Crystal, Symmetry, System, Method, Remark, Result, measured
Rb₃AgNa₂Li₂Te₄, "Fmm2, #42", -, PET-OMat-S (machine-learned potential), -, average volume per atom 34 Å³ per atom, -
C₈H₈OSe₂, "P-1, #2", -, DD-r2SCANH, -, computed band gap Eg 3.6 eV, -
PbHg₂S₃, "P3m1, #156", -, LDA (VWN), -, computed smallest direct gap 0.367 eV, -
Ti₄PAsSb₂, "P2/m, #10", -, GGA-PBEsol, -, enthalpy of formation -0.8 eV/atom, -
ReMo₃S₇Se, "P3m1, #156", -, r²SCAN, -, density of electronic states g(E) within roughly 0.4 eV on either side of the Fermi level 0.307 states/eV per atom; spin polarization around the Fermi energy 25.02 %; largest atomic spin magnetic moment 0.582 μB, -
Li₂HgSiSe₃Te, "Cm, #8", -, PET-MAD-S 1.6 (machine-learned potential), -, average volume per atom 26 Å³ per atom, -
Pd₃Se₄, "Fd-3m, #227", cell parameters taken from Mn₃Se₄, GGA-PBEsol, -, density of electronic states g(E) within roughly 0.4 eV on either side of the Fermi level 0.500 states/eV per atom; Hill shear modulus 13.48 GPa; E_Hill 38.98 GPa; elastic constant C11 133.5 GPa; elastic constant C12 111.5 GPa; elastic constant C44 15.48 GPa, -
Li₂CdSiS₂Se₂, "Cc, #9", -1.5% (001) biaxial strain, GGA-PBEsol, -, hole effective mass (harmonic mean over directions) 0.866 m_0; strain energy Es 2.588 meV atom⁻¹; mean in-plane normal stress in the tension-positive convention -1.211 GPa, -
Sr₃Hg₂P₄, "C2/m, #12", -, LDA, -, average volume per atom 23 Å³ per atom, -
Cd2HgSe3, P3m1, -, GGA-PBEsol, -, elastic constant C44 12.87 GPa; Hill-averaged Poisson ratio 0.370; vL (polycrystal) 3.339 km s⁻¹; transverse wave speed cT in a polycrystalline solid 1.515 km s⁻¹; elastic Debye temperature θD 166.4 K, -
Cr6SnP, Pm-3, -, HSE, -, density of electronic states g(E) within roughly 0.2 eV on either side of the Fermi level 0.538 states/eV per atom; elastic constant C11 110.7 GPa; elastic constant C12 243.5 GPa; elastic constant C44 73.12 GPa, -
SnSi₄Ge₄C, "Cm, #8", +0.75% (100) biaxial strain, r²SCAN, -, cell length a 20.00 angstrom; unit cell dimension b 3.831 angstrom; cell parameter along the c axis 5.463 angstrom; mass density 4.395 g/cm3; mean NN distance 2.248 angstrom; smallest first-neighbour distance of germanium 2.372 angstrom, -
V₂NiRh, "Cmcm, #63", "ε_[100] = +3%, uniaxial", r²SCAN, -, average volume per atom 13 Å³ per atom, -
La₄Zn₄Al₃In, "Pm, #6", "ε_[100] = -1.5%, uniaxial", rev-vdW-DF2, -, density of electronic states g(E) within roughly 0.4 eV on either side of the Fermi level 0.614 states/eV per atom, -
LiCu3, Pm-3m, -, GGA-PBEsol, -, average volume per atom 11 Å³ per atom, -
Sb₂CrO₂S₃, "I4/mmm, #139", magnetic moments reversed on every other (001) plane, HSE, -, computed band gap Eg 0.0 eV, -
MnCu₃Zn₄, "P4/mmm, #123", -, MACE-MPA-0 (machine-learned potential), without LO-TO splitting, highest optical phonon frequency at Γ 224 cm-1, -
C6Br6, P21/c, +1.5% biaxial strain in the (100) plane, N12, doubtful, hole effective mass (harmonic mean over directions) 2.563 m_0, -
germanium diselenide, "I-42d, #122", -0.5% (110) biaxial strain, MACE-MPA-0 (machine-learned potential), -, average volume per atom 29 Å³ per atom, -
BaPbRu2O6, P3m1, -, MS-B86bl, -, density of electronic states g(E) within roughly 0.2 eV on either side of the Fermi level 0.680 states/eV per atom, -
cobalt pernitride, "Pnnm, #58", -, r²SCAN, -, average volume per atom 8 Å³ per atom, -
AgCuAl₃, "Imm2, #44", -, PET-OMat-S (machine-learned potential), -, incompressibility 91 GPa, -
lithium thiogallate, "I-42d, #122", -, HSE, -, computed band gap Eg 4.3 eV, "LiGaS2 (Pna21): band gap = 3.93 eV (300 K, optical absorption)"
BeCu2PbSe4, C2, -, r²SCAN, -, average volume per atom 22 Å³ per atom, -